crystal & space group & case & functional & remark & result & expt. \\
\hline
Cu4TiTe4 & I-42m & +1.5% uniaxial strain along [110] & HISS+SOC & - & calculated band gap 1.6 eV & - \\
Sc4Sr3O9 & R-3m & - & LDA & - & volume 13 Å³/atom & - \\
27R-SiC & - & uniaxial [1-100] strain of -1.5% & r2SCAN & without LO-TO splitting & highest zone-center phonon 970 cm-1 & unstrained SiC (3-layer polytype, F-43m): highest zone-centre phonon = 795 cm⁻¹ (Raman) \\
monoclinic Cu2SiS3 & Cc & +1.2% uniaxial strain along [001] & r2SCAN & without LO-TO splitting & highest zone-center phonon 551 cm-1 & - \\
wolframite-type VInO4 & - & -1.5% biaxial strain parallel to (001) & PBEsol & - & lowest optical phonon at the zone centre (negative if imaginary) 81.60 cm⁻¹; mean electronic relative permittivity 6.968; long-wavelength refractive index (mean over directions) 2.640 & - \\
ordered Mg0.5Zn0.5SiP2 & Cm & - & r2SCAN & - & highest zone-centre vibration of the computed cell 507.1 cm⁻¹; energy of mixing from MgSiP2 and ZnSiP2 in the Cm structure 11.96 meV/atom & - \\
tetragonal TiBaO3 & P4mm & -1.6% biaxial strain parallel to (110) & LDA & - & mean electronic relative permittivity 6.235; long-wavelength refractive index (mean over directions) 2.497 & unstrained TiBaO3 (perovskite, P4mm): refractive index = 2.4; unstrained TiBaO3 (tetragonal perovskite, P4mm): electronic permittivity = 5.3 (single crystal, ellipsometry) \\
Al2Ti6As & P-62m & using the Ti6Ga2As cell parameters & OFR2 & - & density of states within about 0.2 eV of the Fermi level 0.830 states/eV per atom & - \\
W2VHf & F-43m & using the NbVW2 cell parameters & rSCAN & - & density of states within about 0.2 eV of the Fermi level 1.126 states/eV per atom; mean Fermi velocity 5.033 10⁵ m/s & - \\
AlPO4 & Cmcm & - & LDA & - & calculated smallest direct gap 5.385 eV & - \\
BiYNa2O4 & P2/m & pressurized to 5 GPa & OFR2 & - & volume 13 Å³/atom & - \\
ordered Hf0.5Zr0.5Se1.5Te0.5 & P3m1 & - & rev-vdW-DF2 & - & density of states within about 0.2 eV of the Fermi level 0.202 states/eV per atom & - \\
Sc2HfC2 & Immm & - & MACE-MPA-0 (machine-learned potential) & - & shear modulus (Hill average) 77.39 GPa; Young's modulus (Hill average) 195.4 GPa; Poisson's ratio (Hill average) 0.263; longitudinal speed of sound in a polycrystal 6.164 km/s; transverse speed of sound in a polycrystal 3.498 km/s; elastic Debye temperature 465.8 K & - \\
GaAgTe2 & R3m & using the AgInTe2 cell parameters & vdW-DF-cx & without LO-TO splitting & highest zone-center phonon 195 cm-1 & - \\
YZrIn4 & F-43m & - & r2SCAN & - & density of states within about 0.2 eV of the Fermi level 0.484 states/eV per atom & - \\
ordered BeHg0.5Zn1.5Te3 & P3m1 & - & PBEsol & - & bulk modulus 51 GPa & - \\
GaAl3InCuO8 & R3m & - & r2SCAN & - & volume 10 Å³/atom & - \\
ordered Cd0.5Hg0.5Se0.5Te0.5 & R3m & +3% (0001) biaxial strain, out-of-plane dimension fixed & PBEsol & - & lowest optical phonon at the zone centre (negative if imaginary) 21.64 cm⁻¹ & - \\
InScYN3 & Imm2 & -0.5% biaxial strain parallel to (001) & r2SCAN & - & longest distance from Y to its first shell of neighbours 2.392 Å; strain normal to the (001) plane 0.289 % & - \\
AlPdMg5 & P4/mmm & - & PET-MAD-S 1.6 (machine-learned potential) & without LO-TO splitting & highest zone-center phonon 280 cm-1 & - \\
NbB4 & P63/mmc & - & SCAN & - & volume 9 Å³/atom & - \\
PbSiS2Se2 & C2 & - & PET-OMat-S (machine-learned potential) & - & bulk modulus 11 GPa & - \\
Bi2TeSe2 & C2/m & - & r²SCAN+D3(BJ) & - & highest zone-centre vibration of the computed cell 171.2 cm⁻¹; energy of mixing from Bi2Te3 and Bi2Se3 in the R-3m structure -6.542 meV/atom & - \\
KLaPo2 & P63/mmc & - & HSE06 & - & volume 42 Å³/atom & - \\
LaCa2Se3 & Immm & - & PET-OMAD-S (machine-learned potential) & - & formation energy -2.0 eV/atom & - \\
Zn4Ni2Y & I4/mmm & - & r2SCAN & - & density of states within about 0.2 eV of the Fermi level 0.464 states/eV per atom & - \\
Rb2CdZnAs2 & P-6m2 & - & PBEsol0 & - & calculated smallest direct gap 1.088 eV & - \\
Li2Au4YLa5 & I4mm & - & MACE-MPA-0 (machine-learned potential) & without LO-TO splitting & highest zone-center phonon 265 cm-1 & - \\
ordered LiSr0.5Ca0.5Bi & P-3m1 & - & PET-MAD-S 1.6 (machine-learned potential) & - & bulk modulus 29 GPa & - \\
VZrAs2 & P63mc & using the ZrTiAs2 cell parameters & HSE06 & - & calculated band gap 0.0 eV & - \\
TlHF2 & R-3m & -0.5% uniaxial strain along [0001] & vdW-DF3-opt2 & - & volume 20 Å³/atom & - \\
W3Zr2N5 & P-6m2 & using the Ti2W3N5 cell parameters & r2SCAN & - & resistivity from phonons at 300 K (in the basal plane) 25.47 μΩ cm; resistivity from phonons at 300 K (along c) 93.42 μΩ cm; electron-phonon coupling constant λ 0.386; electrons' mean free path at 300 K 6.694 nm & - \\